tetragonal HfNb₃O₈ (space group #111)
functional: PW91
density of states within about 0.4 eV of the Fermi energy: 0.697 states/eV per atom

monoclinic Al₂AsSb (space group #8), Cm-ordered, unlike-pair fraction 61%
functional: PET-OMAD-S (machine-learned potential)
modulus of rigidity (Hill average): 31.82 GPa
E_Hill: 80.53 GPa

tetragonal Sr₂HfSnO₆ (space group #87)
functional: PBEsol
remark: doubtful
directionally averaged hole effective mass (harmonic mean): 2.093 m_e

Sc3Ta3Al2N2 (space group Amm2)
functional: PBEsol
lattice parameter a: 8.614 Å
b: 3.230 Å
c: 11.00 Å
volumetric mass density: 8.241 g cm⁻³
average distance from each atom to its closest neighbor: 2.289 Å
shortest N–neighbor distance in the first coordination shell: 2.148 Å

trigonal CuAlNF (space group #156)
functional: HSEsol
calculated smallest valence-to-conduction band gap at the same k-point: 3.065 eV

MgS (space group P3m1)
functional: PBE
remark: without LO-TO splitting
highest Γ-point phonon frequency: 408 cm-1
expt.: MgS (Fm-3m): highest zone-centre phonon = 240 cm⁻¹ (infrared spectroscopy)

hexagonal Y₂OTe₂ (space group #187)
functional: AM05
volume per atom: 27 A^3/atom

2H-SiC (space group P63mc), started as wurtzite
functional: PBE+D3
Debye temperature (elastic): 1164 K
expt.: SiC (3C, F-43m): Debye temperature = 1200 K (300 K)